Simulation summary

When In2GaTeSe2 (space group P3m1) (-0.8% uniaxial strain along [11-20]) is calculated with r2SCAN+SOC, the theoretical band gap is 0.2 eV.
We ran LDA on BaTl2 (space group Imma) and found that its theoretical band gap is 0.0 eV.
When InGaTe2 (space group Cm) is calculated with LDA, the theoretical band gap is 0.0 eV.
We ran PBEsol on hR24-WB3 (space group R-3m) and found that its theoretical band gap is 0.0 eV.
We ran AM05 on ZrNbVW (space group F-43m) and found that its theoretical band gap is 0.0 eV.
When GaAl3N4 (space group P-43m) (-0.75% biaxial strain in the (111) plane) is calculated with PBEsol, the theoretical band gap is 3.3 eV. When GaAl3N4 (alloy, P63mc) is measured, the band gap is 5.2 eV (film, doped, 295 K, photoluminescence).
When aluminum phosphate (space group P2_1) is calculated with SCAN, the theoretical band gap is 6.1 eV. Measurements on AlPO4 (phase not stated) find an optical gap of 8.1 eV.
When cadmium diarsenide (space group I4_122) is calculated with HSEsol, the theoretical band gap is 0.9 eV. As measured, it has a band gap of 1.0 eV (tetragonal).